{"compound": "TaFe₂", "space_group": "Fd3̄m", "method": "WC", "net moment [μB/atom]": 0.9}
{"compound": "VTl₂F₄", "space_group": "I4/mmm", "system": "-3% (110) biaxial strain", "method": "PBEsol", "net moment [μB/atom]": 0.4}
{"compound": "Ti₆O", "space_group": "P3̄1c", "system": "+2.4% (101̄0) biaxial strain", "method": "r²SCAN", "volume [Å³/atom]": 16, "experiment": "unstrained Ti6O (P-31c): volume 15.49 Å³/atom (diffraction)"}
{"compound": "Ag₂HgSiS₂Se₂", "space_group": "Fmm2", "method": "r2SCAN+D3(BJ)", "remark": "doubtful", "mean electronic relative permittivity": 7.844, "long-wavelength refractive index (mean over directions)": 2.801}
{"compound": "CsKNaYCl₆", "space_group": "F4̄3m", "method": "r²SCAN", "volume [Å³/atom]": 30}
{"compound": "AgSbF₄", "space_group": "P4/mmm", "method": "HSE06", "volume [Å³/atom]": 15}
{"compound": "ScVTa₂O₈", "space_group": "P2", "system": "+3% (001) biaxial strain", "method": "WC", "net moment [μB/atom]": 0.2}
{"compound": "AgInAl₂Te₄", "space_group": "I4̄", "method": "AM05", "volume [Å³/atom]": 31}
{"compound": "zinc aluminum telluride (ZnAl₂Te₄)", "space_group": "P4̄2m", "method": "HSE06", "volume [Å³/atom]": 31}
{"compound": "SbGaSeTe₂", "space_group": "R3m", "method": "LDA", "volume [Å³/atom]": 27}
{"compound": "Ga₄TeSe₅", "space_group": "C2", "method": "LDA", "volume [Å³/atom]": 22}
{"compound": "LaScSi", "space_group": "I4/mmm", "method": "r²SCAN", "energy of formation [eV/atom]": -0.7}
{"compound": "La₃Co₂NiSn₃", "space_group": "P6̄2m", "method": "r²SCAN", "energy of formation [eV/atom]": -0.4}
{"compound": "Ag₄Cd₂SnGeS₈", "space_group": "Pm", "system": "at p = 3 GPa", "method": "HSE06", "theoretical band gap [eV]": 1.7}
{"compound": "NaYbO₂", "space_group": "R3̄m", "method": "MVS", "remark": "doubtful", "hole mass (harmonic mean over directions) [m_e]": 1.014}
{"compound": "GeBi2Te4", "space_group": "R-3m", "system": "-1.2% uniaxial strain along [11-20]", "method": "rVV10", "hole mass (harmonic mean over directions) [m_e]": 0.108, "energy relative to the unstrained cell [meV/atom]": 0.795, "uniaxial stress, positive in tension [GPa]": -0.625}